Simulation summary

PbIBr (space group P3m1); rev-vdW-DF2; volume per atom 38.8 Å³/atom
NaCdAsTe3 (space group R3m); r²SCAN; volume per atom 30.9 Å³/atom
ScTiRhPd (space group F-43m); r²SCAN; volume per atom 16.2 Å³/atom
LiMg2Pd2Sb2 (space group P-4m2); r²SCAN; volume per atom 18.7 Å³/atom
VReO6 (space group P1); r²SCANh; volume per atom 13.0 Å³/atom
TmPt2Si2 (space group I4/mmm); r²SCAN; volume per atom 16.8 Å³/atom; vs observed: volume 16.73 Å³/atom (diffraction)
KBOF2 (space group P2_1/c); r²SCAN+rVV10; volume per atom 12.8 Å³/atom; vs observed: volume 13.36 Å³/atom (296 K, diffraction)
Ni2BeH2 (space group I4/mmm); r²SCAN; volume per atom 6.5 Å³/atom
cubic BaNbO3; r²SCAN+rVV10; volume per atom 13.7 Å³/atom; vs observed: volume 13.18 Å³/atom (diffraction)
Na5Bi2H (space group Cm); r²SCAN; volume per atom 28.1 Å³/atom
TlPb3Se4 (space group Pm-3m); r²SCAN; volume per atom 29.0 Å³/atom
SiAsBr (space group P3m1); r²SCAN+D4; volume per atom 26.1 Å³/atom
RbAuCrO4 (space group Cmcm); r²SCAN+rVV10; volume per atom 17.9 Å³/atom
NaLaO2 (space group R-3m); r²SCAN; volume per atom 16.1 Å³/atom
CaMgTe2 (space group Pmc2_1); r²SCAN+rVV10; volume per atom 35.3 Å³/atom
K2MgSnI6 (space group R3); r²SCAN+rVV10; volume per atom 40.6 Å³/atom
ScFeGa4Si (space group P4/mmm); r²SCAN; volume per atom 15.8 Å³/atom
CuTa2Se4 (space group Pm); PBE; volume per atom 21.1 Å³/atom
CsGaO2 (space group C2/c); r²SCAN; volume per atom 21.7 Å³/atom
Zn2SeCl2 (space group C2); r²SCAN+rVV10; volume per atom 24.1 Å³/atom
WC-type MoN (space group P-6m2); r²SCAN; volume per atom 10.1 Å³/atom; vs observed: MoN (P63mc): volume 10.01 Å³/atom (diffraction)
SrCdBiH (space group P3m1); r²SCAN; volume per atom 25.2 Å³/atom
KPO3 (space group P2_1/c); r²SCAN; volume per atom 15.0 Å³/atom; vs observed: KPO3 (Pnma): volume 17.11 Å³/atom (diffraction)
tetragonal LiNH2; r²SCAN; volume per atom 7.8 Å³/atom; vs observed: volume 8.13 Å³/atom (diffraction)
BaLaAgCl6 (space group P-6); r²SCAN; volume per atom 26.1 Å³/atom
CoGaO3 (space group R3c); r²SCAN+rVV10; volume per atom 9.0 Å³/atom
CaTiOF4 (space group Pc); r²SCAN; volume per atom 13.9 Å³/atom
BaGa3Sn (space group I4mm); r²SCAN; volume per atom 24.9 Å³/atom
RbAgTa2O6 (space group Fm-3m); LDA; volume per atom 12.4 Å³/atom
LuAcS3 (space group Pnma); PBEsol; volume per atom 24.6 Å³/atom
NaScSn (space group P4/nmm); r²SCAN; volume per atom 30.6 Å³/atom
TiVB2 (space group Amm2); r²SCAN; volume per atom 9.7 Å³/atom